Calculated properties

[PET-MAD-S 1.6+D3(BJ) (machine-learned potential)] AgAlTeSe (space group I212121): S-wave velocity of the polycrystalline material = 1.698 km/s, θD from elastic constants = 189.8 K
[HSE06] rh-In2O3, P_O, sublattice concentration 1/18: unit-cell edge length a = 5.555 Å, unit cell dimension c = 15.01 Å, average distance from the impurity site to the 4 nearest atoms = 2.580 Å, change in cell volume per atom = 5.241 %
[LDA] Hf3Te2 (space group No. 139), isolated sheet, 1-layer: work function φ = 4.24 eV
[MACE-MPA-0 (machine-learned potential)] Y3PdZn2 (space group No. 123): lowest optical phonon frequency at Γ (imaginary shown as negative) = 61.30 cm^-1
[r2SCAN] AlB2-type ScB2 (space group P6/mmm), Ca substituting for Sc, 1 in 8: unit-cell edge length a = 3.159 Å, unit cell dimension c = 3.576 Å, average distance from the impurity site to the 12 nearest atoms = 2.601 Å, change in cell volume per atom = 2.488 %
[HSE06] Ba3TiSn2O9 (space group No. 164), Pb_Sn, sublattice concentration 1/4 (remark: doubtful: it includes the strain energy of another functional's geometry): substitutional energy = 2.96 eV
[PBEsol] La2NSeF (space group No. 12): θD from elastic constants = 268.0 K
[r2SCAN] Fr2ScTlBr6 (space group Fm-3m), neutral Tl interstitial, 30-atom cell: net μ_spin per cell = 1 μ_B, maximum local spin moment = 0.260 μ_B
[HSE06] Zr2MoRh (space group No. 123), neutral Zr_Rh, periodic cell with 32 atoms: DOS near EF (about ±0.4 eV) = 0.643 states/eV per atom
[HSE06] Pb5SnTe6 (space group No. 10): calculated largest gap near EF = 0.896 eV, calculated electronic gap between occupied and empty levels = 0.896 eV
[r2SCAN+SOC] LuCuAl (space group No. 189) (remark: doubtful: it includes the strain energy of another functional's geometry): formation energy per atom = -0.51 eV per atom
[PBEsol] CaAu2 (space group Imma), neutral Au interstitial, 24-atom cell: largest displacement of a host atom = 0.716 Å
[PBEsol+D3(BJ)] GaAlSSe2 (space group No. 9), (0 1 0)-oriented surface, film 11.5 angstroms in thickness: E_vac − E_VBM = 5.73 eV
[PBEsol] MgYScPd3 (space group No. 139): DOS near EF (about ±0.4 eV) = 0.516 states/eV per atom, shear modulus (VRH average) = 33.33 GPa, Hill-averaged Young's modulus = 90.53 GPa, highest Gamma-point phonon wavenumber of the calculated cell = 280.7 cm^-1, mixing energy relative to MgSc2Pd3 and MgY2Pd3 in the P4/mmm structure = 18.52 meV/atom, Poisson's ratio (Voigt–Reuss–Hill average) = 0.358
[r2SCAN+D3(BJ)] SnPtS2Se2 (space group No. 8), isolated sheet, 1-layer: cleaving energy = 0.34 J m-2
[optPBE-vdW] BaZnAlSi2 (space group No. 119), neutral Vac_Ba, periodic cell with 25 atoms: DOS near EF (about ±0.4 eV) = 0.303 states/eV per atom
[HISS] Hf3Ta2S5Se5 (space group No. 156): DOS near EF (about ±0.4 eV) = 0.256 states/eV per atom
[BLYP] KNbO3 (space group Amm2), Si substituting for O (6-fold site), 1 in 18: calculated largest gap near EF = 0.857 eV, calculated electronic gap between occupied and empty levels = 0.336 eV
[WC] Heusler MnCo2Ge: DOS near EF (about ±0.4 eV) = 0.395 states/eV per atom, spin polarisation near the Fermi level = 67.20 %, maximum local spin moment = 2.957 μ_B [measured: ordered moment 3.6 μB (L21, for Mn)]
[r2SCAN+D3(BJ)] SiSbTe3 (space group No. 148), isolated sheet, 1-layer: calculated band gap = 1.34 eV [measured: bulk SiSbTe3 (R-3): band gap 0.6 eV (powder, optical absorption edge)]
[r2SCAN+D3(BJ)-ATM] MgCdZn2Te4 (space group R3m), (11-20) surface, 6.6 Å film (remark: doubtful: it includes the strain energy of another functional's geometry): E_surf = 0.41 J m-2
[r2SCAN] CdPbO3 (space group No. 148), F_O, sublattice concentration 1/18: unit-cell edge length a = 5.726 Å, unit cell dimension c = 15.05 Å, average distance from the impurity site to the 4 nearest atoms = 2.428 Å, change in cell volume per atom = 1.590 %
[PBEsol] ScAu4 (space group C2/m), neutral Au vacancy, 30-atom cell, Sc-rich: ΔEf = 0.55 eV
[r2SCAN+SOC] TaWS2Te2 (space group No. 187): DOS near EF (about ±0.4 eV) = 0.539 states/eV per atom
[SevenNet-l3i5+D3(BJ) (machine-learned potential)] LaScO3 (space group P21/m): bulk elastic modulus = 91 GPa
[rev-vdW-DF2] Ti3Pd4 (space group No. 139), (1 0 1)-oriented surface, film 9.6 angstroms in thickness: calculated band gap = 0.00 eV
[r2SCAN] chalcopyrite AgAlSe2, Co_Al, Co doping level: 25% (remark: doubtful: the moment doesn't fit the electron count, so bands are partly filled on this k-mesh): net μ_spin per cell = 2.119 μ_B, maximum local spin moment = 2.222 μ_B
[r2SCAN] ordered SrPd2In0.75Ga0.25 (space group No. 42): calculated band gap = 0.00 eV
[r2SCAN] B20 NiSi, (0 0 1)-oriented surface, film 4.5 angstroms in thickness: work function φ = 4.80 eV [measured: NiSi (Pnma): work function 4.84 eV (approximate value)]
[PBEsol+D3(BJ)] Sr2CaSbBr3 (space group No. 123), neutral Ca_Sr, supercell size: 28 atoms, reference: pure elements (remark: doubtful: it includes the strain energy of another functional's geometry): ΔEf = 0.31 eV
[HSE06] alpha-PbO2-type SnO2 (space group No. 60), (1 1 0)-oriented surface, film 7.3 angstroms in thickness: E_surf = 1.31 J m-2
[r2SCAN] Sc2Zn3In3 (space group No. 47), Lu_Sc, sublattice concentration 1/8: substitutional energy = 0.09 eV